First-principles data

compound & symmetry & system & method & result & experiment \\
\hline
ordered ScSe$_{0.8}$S$_{0.2}$ & I4/m, #87 & - & rMS-RPBEl & density of states within about 0.2 eV of the Fermi level 0.413 states/eV per atom & - \\
hafnium tin tantalum selenide HfSnTaSe$_{6}$ & R3, #146 & - & SCAN+rVV10 & energy of formation -0.84 eV per atom & - \\
Ti$_{3}$CuGa$_{3}$ intermetallic & C2/m, #12 & - & DFT (PBEsol) & density of states within about 0.4 eV of the Fermi level 0.728 states/eV per atom; shear modulus (Hill average) 65.84 GPa; Young's modulus (Hill average) 169.1 GPa; Poisson's ratio (Hill average) 0.284; longitudinal speed of sound in a polycrystal 5.769 km/s; transverse speed of sound in a polycrystal 3.167 km/s & - \\
Ti$_{4}$NiBi$_{2}$ intermetallic & I4/mcm, #140 & - & DFT (r2SCAN) & lattice constant a 10.63 Å; lattice constant c 4.778 Å; density 8.217 g/cm³; mean distance to the nearest neighbour 2.635 Å; shortest distance between two atoms 2.389 Å & a = 10.554 Å (X-ray diffraction) \\
Ag$_{4}$TeSe$_{3}$S$_{2}$ & Cm, #8 & - & PET-OMat-S (machine-learned potential) & bulk modulus 54 GPa & - \\
Ti2IrGe2 & P4/mnc & neutral Ir vacancy, 40-atom cell & hybrid DFT (HSE06) & density of states within about 0.4 eV of the Fermi level 0.508 states/eV per atom & - \\
Y$_{6}$PtIn$_{2}$ intermetallic & P$\bar{6}$2m, #189 & Al atom occupying an In lattice site, 1 out of 6 & DFT (PBEsol) & density of states within about 0.4 eV of the Fermi level 1.342 states/eV per atom & - \\
potassium silver fluoride KAgF$_{6}$ & R$\bar{3}$m, #166 & (11$\bar{2}$0) facet, 11.5 Å thin film & DFT (PBEsol) & electron affinity 8.19 eV & - \\